DFT results

At the mBEEF level, LiTaO3 [R-3c] shows a mean electron effective mass of 0.65 m_e.
According to SevenNet-l3i5 (machine-learned potential), Cd2Hg2S3Te [Cm] has a volume of 28.9 Å³/atom.
At the r2SCAN+D3(BJ) level, As2SSe2 [R-3m] (+2.4% uniaxial strain along [11-20], other dimensions held) shows a mean electron effective mass of 0.15 m_e.
At the r2SCAN level, GaCoCu2Se4 [Fmm2] (spins parallel) shows a density of states within about 0.4 eV of the Fermi level of 0.385 states/eV per atom, a spin polarisation near the Fermi level of 32.76 % and a largest spin moment on one atom of 2.138 μB.
According to LDA, SnSeO [P31] (-1% biaxial strain in the (0001) plane) has a hole mass (harmonic mean over directions) of 1.268 m_e.
According to LDA, RuUB4 [Cmmm] (+3% uniaxial strain along [001]) has a computed band gap of 0.00 eV.
According to PET-OMat-S+D3(BJ) (machine-learned potential), W3S2Se2Te2 [P3m1] (at 0.5 GPa) has a volume of 20.8 Å³/atom.
At the PET-MAD-S 1.6 (machine-learned potential) level, Al2O3 [Pnma] (remark: doubtful: a label or description may not fit the structure that was computed) shows a volume of 10.6 Å³/atom. Experiment gives Al2O3 (R-3c) a volume of 8.50 Å³/atom (diffraction).